PBEsol run on chalcopyrite CdSnAs2 (I-42d), (100) in-plane biaxial strain of -1% finished: theoretical energy gap = 0.0 eV; vs experimental value: unstrained CdSnAs2 (chalcopyrite, I-42d): band gap = 0.26 eV
QSGW run on BaSbO3 (R-3) finished: theoretical energy gap = 2.4 eV; vs experimental value: BaSbO3 (breathing-distorted cubic perovskite, Fm-3m): smallest direct gap = 2.54 eV (powder, 300 K, diffuse reflectance spectroscopy)
HSE06 run on AgCuSb (P4/nmm) finished: theoretical energy gap = 0.0 eV
HISS+SOC run on BaMgPt2In (F222) finished: theoretical energy gap = 0.0 eV
r2SCAN run on HfV2Pd2 (Cmcm) finished: theoretical energy gap = 0.0 eV
DSH run on FrLiHgTeSe (C2221) finished: theoretical energy gap = 2.0 eV
BLYP run on Rb2TlRhF6 (Fm-3m) finished: theoretical energy gap = 2.1 eV
optB88-vdW run on Ti2ZrMoN4 (P-6m2) finished: theoretical energy gap = 0.0 eV
TM run on Lu2RuNi3 (R-3m) finished: theoretical energy gap = 0.0 eV
r2SCAN+SOC run on HfO2 (Pbca) finished: theoretical energy gap = 4.9 eV; vs experimental value: HfO2 (phase not stated): band gap = 5.68 eV (approximate value)
r2SCAN+D3(BJ) run on LiBeSb (P63mc) finished: theoretical energy gap = 1.1 eV
HSE06 run on ordered In0.75Al0.25As (P3m1) finished: theoretical energy gap = 0.8 eV
HSE03 run on Ti4Mn (I4/m) finished: theoretical energy gap = 0.0 eV
DD-r2SCANH+SOC run on LiSn2Br5 (P-1), lattice fixed to that of LiSn2Cl5 finished: theoretical energy gap = 2.7 eV
HSE06 run on HgZn2S2Te (P3m1) finished: theoretical energy gap = 0.8 eV
HSEsol run on Cu2YGaSe4 (I-42m), lattice fixed to that of Cu2InGaSe4 finished: theoretical energy gap = 2.2 eV
HSE06 run on BaLuF5 (P4/mmm) finished: theoretical energy gap = 8.8 eV
HSE06 run on CdBeZn2S4 (P3m1) finished: theoretical energy gap = 2.9 eV
HSE06 run on YPd2Al3 (P6/mmm), on the lattice of YCu2Al3 finished: theoretical energy gap = 0.0 eV
HSE06+D3(BJ) run on SnS2 (R-3m), ε_[1-100] = +1.5%, uniaxial finished: theoretical energy gap = 2.0 eV; vs experimental value: unstrained SnS2 (P-3m1): band gap = 2.28 eV (single crystal, 300 K, indirect, XPS and IPES)
r2SCAN run on Cd2AsI (I-42d) finished: theoretical energy gap = 1.1 eV
revPBE0 run on LaAgO3 (Ama2), lattice fixed to that of LaCuO3 finished: theoretical energy gap = 3.7 eV
HSE06 run on HfMo4Se9Te (P3m1) finished: theoretical energy gap = 0.0 eV
rVV10 run on ordered Ta3Te1.5S0.5 (Amm2), -3% [010] uniaxial strain, lateral dimensions fixed finished: theoretical energy gap = 0.0 eV
r2SCAN+SOC run on ordered ZrW0.5Mo0.5 (P4mm) finished: theoretical energy gap = 0.0 eV
r2SCAN run on In8SnPb (C2/m), (010) in-plane biaxial strain of -1.6% finished: theoretical energy gap = 0.0 eV
HSE06 run on VNiSi (C2/m), on the lattice of TaNiSi finished: theoretical energy gap = 0.0 eV
HSEsol run on CaPd2Pt2Ag (Imm2) finished: theoretical energy gap = 0.0 eV
HSE06 run on rock-salt GaTe (Fm-3m), -3% uniaxial strain along [111], other dimensions held finished: theoretical energy gap = 0.0 eV; vs experimental value: unstrained GaTe (C2/m): band gap = 1.69 eV (298 K)
DD-r2SCANH run on Ba2MgP2 (Cmc21) finished: theoretical energy gap = 1.9 eV
HSE06 run on Na2HfBr6 (C2/m) finished: theoretical energy gap = 4.2 eV
DD-RSH-CAM run on Li2CdGeSe2Te2 (C2) finished: theoretical energy gap = 2.2 eV